Sr2CuO2Cl2 (I4/mmm) by rev-vdW-DF2 -> theoretical band gap 0.00 eV [experimental value: optical gap = 2.0 eV (roughly, at the peak of the charge-transfer exciton, at an unstated temperature, from the optical absorption spectrum)]
Zr3Nb2Ge3B (P63/mcm) by a learned potential, Reuss's bound at 300 K, on a structure that the potential relaxed and DFT didn't -> KR (300 K, MLIP) 163.4 GPa
Sr4Al4Si4H3 (P3m1) by PBEsol -> mean atomic volume 19.5 Å³/atom
barium thiocyanate (Ba(SCN)2) (C2/m) by r2SCAN, of the electrons alone, at long wavelengths -> index of refraction (n) 1.761, optical anisotropy Δn 0.469
LiBaP (lithium barium phosphide) (P4/nmm) by r²SCAN -> enthalpy of formation -1.11 eV atom⁻¹
Te2IBr (C2/m) by HSE06+D3 -> mean atomic volume 33.0 Å³/atom
Na-Sr-Ag compound NaSrAg4 (F-43m) by r²SCAN -> enthalpy of formation -0.17 eV atom⁻¹
In3AsSe3 (Cm) by r2SCAN+rVV10 -> enthalpy of formation -0.58 eV atom⁻¹
Y2PtSe2 (yttrium platinum selenide) (P-3m1) by r²SCAN -> density 6.10 g/cm3, energy above the convex hull of competing phases 356 meV per atom, cohesive energy (E_coh) 5.33 eV atom⁻¹
ZrAl2B4 (Immm) by PBEsol -> enthalpy of formation -0.41 eV atom⁻¹
AcCl3 (P63/m) by r2SCANh -> theoretical band gap 6.36 eV
Cs3As5O9 (P31m) by r2SCAN+rVV10 -> enthalpy of formation -1.57 eV atom⁻¹
Rb2KAlF6 (rubidium potassium aluminum fluoride) (Fm-3m) by r²SCAN -> enthalpy of formation -3.44 eV atom⁻¹
sodium aluminum molybdate (NaAlMo2O8) (P-3m1) by r²SCAN -> enthalpy of formation -2.40 eV atom⁻¹
bismuthinite (Bi2S3) (Pnma) by HSE06 -> theoretical minimum vertical gap between the valence and conduction bands 2.00 eV, theoretical SOC-corrected band gap 1.46 eV [experimental value: band gap = 1.3 eV (orthorhombic); Bi2S3 (Pnma): smallest direct gap = 1.7 eV (electrodeposited film)]
RbScP2O7 (R3m) by PBEsol -> pressure derivative of the highest zone-centre vibrational frequency 8.50 cm⁻¹ per GPa, Gruneisen parameter of the highest-frequency Gamma-point phonon 0.84, dω/dP of the highest Raman-active mode 8.50 cm⁻¹ per GPa, minimum Grüneisen parameter of zone-center modes above 50 cm⁻¹ -5.51, bulk modulus B under hydrostatic conditions 108 GPa, highest Γ-point phonon frequency without LO–TO splitting 1095 cm⁻¹
Ba-Hg-Tl compound BaHg2Tl2 (P4/nmm), wavelength: 532, thickness: 10 by PBEsol -> lowest plasma energy ħω_p over all polarisations 3.40 eV, reflectivity R(λ = 532 nm) 58 %, quasi-static Q_LSPR (−ε1/ε2) at 532 nm 0.28, L* value 80, a* value -1, CIE b* 0.00
SrZnAsF (P4/nmm) by r2SCAN+rVV10 -> static εr 15.1
Y-Co-Ga compound YCoGa2 (Cmcm), compare: mixture by LDA against the same mixture -> energy above the competing phase assemblage in the local-density approximation -52 meV per atom
MoTeO5 (Ima2) by evGW0 from r2SCAN -> lowest direct quasiparticle bandgap at the evGW₀ level 4.44 eV
Tl2MgCl2 (thallium magnesium chloride) (P-3m1) by r2SCAN+rVV10 -> net magnetization 0.00 μ_B/atom
Hg2SbF7 (Cmcm) by HSE06 -> theoretical band gap 3.75 eV
KAlTe2 (potassium aluminum telluride) (C2/c) by DD-RSH-CAM with spin-orbit coupling -> theoretical band gap 3.39 eV
ZrCuGe (zirconium copper germanide) (Pnma) by r²SCAN -> hyperbolic window width ΔE 0.00 eV, chroma C* 3, L* value 75, a* value 0.00, CIE b* 3, lowest plasma energy ħω_p over all polarisations 2.69 eV
Mn-Pd-Cu compound MnPd2Cu (Fm-3m) by r²SCAN -> rms electron velocity at the Fermi level 9.04 10⁵ m/s, squared plasma energy (ħω_p)² of the majority spin channel less that of the minority channel 9.8 eV²
thallium indium diselenide (TlInSe2) (P63/mmc) by r²SCAN (remark: without LO-TO splitting) -> top zone-centre optical mode 204 cm⁻¹
rutile zinc fluoride (P42/mnm) by r²SCAN -> r2SCAN-BTE orientationally averaged lattice thermal conductivity at 300 K in the isotopically pure limit 7.85 W/m·K, Γ_4ph/Γ_total of heat-carrying phonons at 300 K (r2SCAN, BTE) 12 %
K3SbSeS3 (R3c) by r2SCAN+rVV10 -> density 2.95 g/cm3, energy above the convex hull of competing phases 0 meV per atom, cohesive energy (E_coh) 3.25 eV atom⁻¹
LuMgNi2B8 (lutetium magnesium nickel boride) (Amm2) by r²SCAN -> modulus of rigidity (G) 133 GPa, E 328 GPa
B2 AuZn by PBEsol, Reuss's bound at 300 K -> Reuss lower bound on the bulk modulus at T = 300 K from GGA-PBEsol 128 GPa [experimental value: bulk modulus = 138.4 GPa (single crystal, from measured elastic constants)]
aluminum antimonate (AlSbO4) (I41md) by r²SCAN -> mean atomic volume 10.2 Å³/atom
Sc(CN2)F (C2/m) by HSE06 -> optical permittivity ε_opt 3.17, lowest optical phonon frequency at Γ 98 cm⁻¹, max. Gamma-point phonon frequency (incl. LO/TO splitting) 2295 cm⁻¹